[DFT-PBEsol] CuPt-ordered InSb0.5As0.5 (#160), -2.4% biaxial strain in the (0001) plane: unit-cell parameter a = 4.353 Å, lattice constant c = 22.22 Å, volumetric mass density = 5.824 g/cm³, mean distance to the closest neighbouring atom = 2.665 Å, smallest first-neighbour distance of antimony = 2.746 Å, longest Sb bond length in the first coordination shell = 2.816 Å
[DFT-PBE] Cu3VO4 (#121), at 4 GPa: unit-cell parameter a = 4.546 Å, lattice constant c = 8.946 Å, volumetric mass density = 5.489 g/cm³, mean distance to the closest neighbouring atom = 1.868 Å
[rev-vdW-DF2] Ge2Ti2Te5 (#164), -1% uniaxial strain along [11-20]: unit-cell parameter a = 3.798 Å, lattice constant c = 18.68 Å, volumetric mass density = 6.291 g/cm³, mean distance to the closest neighbouring atom = 2.816 Å, smallest first-neighbour distance of germanium = 2.910 Å, longest Ge bond length in the first coordination shell = 2.911 Å
[DFT-r2SCAN] ordered In0.75Al0.25P (#8), -1.6% uniaxial strain along [001]: unit-cell parameter a = 13.63 Å, b-axis lattice constant = 4.118 Å, lattice constant c = 6.983 Å, volumetric mass density = 4.266 g/cm³, mean distance to the closest neighbouring atom = 2.451 Å, smallest first-neighbour distance of aluminum = 2.364 Å
[DFT-PBE] BiInO3 (#62): unit-cell parameter a = 6.095 Å, b-axis lattice constant = 8.219 Å, lattice constant c = 5.679 Å, volumetric mass density = 8.681 g/cm³, mean distance to the closest neighbouring atom = 2.213 Å, smallest first-neighbour distance of bismuth = 2.222 Å; vs observed: a = 5.955, b = 8.386, c = 5.602 Å (diffraction, on the paper's own axes)
[DFT-PBE] GeSi3C3Sn (#156): unit-cell parameter a = 3.403 Å, lattice constant c = 11.40 Å, volumetric mass density = 4.526 g/cm³, mean distance to the closest neighbouring atom = 1.968 Å, smallest first-neighbour distance of tin = 2.133 Å, longest Sn bond length in the first coordination shell = 2.133 Å
[DFT-PBE] Ru7Co (#47), +0.8% biaxial strain in the (001) plane: unit-cell parameter a = 2.704 Å, b-axis lattice constant = 3.798 Å, lattice constant c = 10.61 Å, volumetric mass density = 11.68 g/cm³, mean distance to the closest neighbouring atom = 2.610 Å, smallest first-neighbour distance of cobalt = 2.589 Å
[DFT-PBEsol] rocksalt ZrN: unit-cell parameter a = 4.554 Å, volumetric mass density = 7.399 g/cm³, mean distance to the closest neighbouring atom = 2.277 Å, smallest first-neighbour distance of nitrogen = 2.277 Å, longest N bond length in the first coordination shell = 2.277 Å; vs observed: a = 4.575 Å, density 7.09 g/cm³ (fcc)
[DFT-PBEsol] ZrTiTaN3 (P3m1): unit-cell parameter a = 3.094 Å, lattice constant c = 7.601 Å, volumetric mass density = 9.542 g/cm³, mean distance to the closest neighbouring atom = 2.170 Å
[DFT-PBEsol] IrPt2NiSi4 (Pm), -0.5% biaxial strain in the (010) plane: unit-cell parameter a = 5.354 Å, b-axis lattice constant = 3.529 Å, lattice constant c = 5.867 Å, volumetric mass density = 11.29 g/cm³, mean distance to the closest neighbouring atom = 2.364 Å, smallest first-neighbour distance of platinum = 2.404 Å
[DFT-PBE] TaMoCN (#156): unit-cell parameter a = 2.934 Å, lattice constant c = 5.784 Å, volumetric mass density = 11.66 g/cm³, mean distance to the closest neighbouring atom = 2.199 Å, smallest first-neighbour distance of nitrogen = 2.216 Å, longest N bond length in the first coordination shell = 2.255 Å
[DFT-PBE] La2CoNi (R3m), at 6 GPa: unit-cell parameter a = 3.959 Å, lattice constant c = 19.76 Å, volumetric mass density = 7.346 g/cm³, mean distance to the closest neighbouring atom = 2.611 Å, smallest first-neighbour distance of nickel = 2.285 Å, longest Ni bond length in the first coordination shell = 2.285 Å